## Hf2MoCu (Fm-3m)
SCAN results
density of states within about 0.2 eV of the Fermi level: 0.659 states/eV per atom
mean Fermi velocity: 4.357 10⁵ m/s

## LaPtI (#164), under biaxial strain of +2.25% in the (0001) plane, other dimensions fixed
r²SCAN+D3(BJ) results
remark: without LO-TO splitting
highest zone-center phonon frequency: 163 cm⁻¹

## ScInAl2N4 (#12), +1.6% (100) biaxial strain
DFT (PBEsol) results
remark: without LO-TO splitting
highest zone-center phonon frequency: 630 cm⁻¹

## RbRhTe2 (#166)
PET-MAD-S 1.6 (machine-learned potential) results
shear modulus (Hill average): 20.94 GPa
Young's modulus (Hill average): 53.53 GPa
elastic constant C11: 82.50 GPa
elastic constant C12: 22.37 GPa
elastic constant C13: 27.30 GPa
elastic constant C33: 50.92 GPa

## BaSrAl2Ga2O8 (#147)
DFT (PBEsol) results
remark: doubtful: the cell and its end members may not have kept one structure
energy of mixing from BaSrAl4O8 and BaSrGa4O8 in the P-31m structure: 0.619 meV/atom

## HgMn4S2Te3 (#160)
DFT (PBEsol) results
remark: not the ground state
density of states within about 0.2 eV of the Fermi level: 0.528 states/eV per atom
spin polarisation near the Fermi level: -48.92 %
largest spin moment on one atom: 4.321 μB

## CrVO4-type GaPO4 (Cmcm)
DFT (r2SCAN) results
shear modulus (Hill average): 83.68 GPa
Young's modulus (Hill average): 205.2 GPa
Poisson's ratio (Hill average): 0.226
longitudinal speed of sound in a polycrystal: 7.307 km/s
transverse speed of sound in a polycrystal: 4.349 km/s

## hexagonal tungsten disilicide
optB88-vdW results
remark: without LO-TO splitting
highest zone-center phonon frequency: 401 cm⁻¹
expt.: WSi2 (I4/mmm): highest zone-centre phonon 450 cm⁻¹ (film, Raman scattering)

## SrCa3Te2S2 (#65), +1.5% (001) biaxial strain
WC results
calculated band gap: 1.7 eV

## AuGaO2 (#194)
DFT (PBEsol) results
lowest optical phonon at the zone centre (negative if imaginary): 48.33 cm⁻¹

## Cs2Rb2AuBr3 (#65)
PET-OMat-S (machine-learned potential) results
shear modulus (Hill average): 5.33 GPa
Young's modulus (Hill average): 13.67 GPa
highest zone-centre vibration of the computed cell: 83.19 cm⁻¹
energy of mixing from Cs4AuBr3 and Rb4AuBr3 in the Cmmm structure: 7.349 meV/atom
Poisson's ratio (Hill average): 0.282
longitudinal speed of sound in a polycrystal: 2.144 km/s

## Ta2Mo3 (#139)
DFT (r2SCAN) results
density: 13.13 g/cm³
mean distance to the nearest neighbour: 2.745 Å
lattice constant a: 3.197 Å
lattice constant c: 16.08 Å
mean distance from the Ta site to its 8 nearest neighbours: 2.791 Å

## LiYSe2 (#164)
M06 results
calculated band gap: 3.2 eV

## HgZn3SeTe3 (#160), P = 3 GPa
hybrid DFT (HSE06) results
calculated band gap: 0.8 eV

## YOs2Al2B (#123)
PBEsol+SOC results
density of states within about 0.2 eV of the Fermi level: 0.415 states/eV per atom

## SnSi4C5 (#44)
PET-OMAD-S (machine-learned potential) results
elastic Debye temperature: 845.9 K

## Ca2Pt3Au (R-3m)
v2-sregTM results
density of states within about 0.2 eV of the Fermi level: 0.590 states/eV per atom

## AgCuHgSiTe4 (#82)
DFT (PBEsol) results
remark: without LO-TO splitting
highest zone-center phonon frequency: 340 cm⁻¹

## Ba6STeSe4 (#12)
HSEsol results
calculated band gap: 2.6 eV

## BaAuGe2 (#166)
DFT (PBEsol) results
remark: without LO-TO splitting
highest zone-center phonon frequency: 172 cm⁻¹

## CsKLi2ZrS4 (#3)
DFT (r2SCAN) results
hole mass (harmonic mean over directions): 1.353 m_e

## zirconium molybdate (#15), [001] axis strained uniaxially by -0.75%
DFT (r2SCAN) results
energy relative to the unstrained cell: 0.358 meV/atom
uniaxial stress, positive in tension: -1.161 GPa

## In6As5N (#157)
MACE-MPA-0 (machine-learned potential) results
formation energy: -0.2 eV per atom

## zirconia (#12), with the lattice vectors of SnO2
DFT (r2SCAN) results
lowest optical phonon at the zone centre (negative if imaginary): 90.95 cm⁻¹
mean electronic relative permittivity: 3.992
long-wavelength refractive index (mean over directions): 1.998
expt.: unstrained ZrO2 (phase not stated): electronic permittivity 4.8 (refractive index squared), refractive index 2.13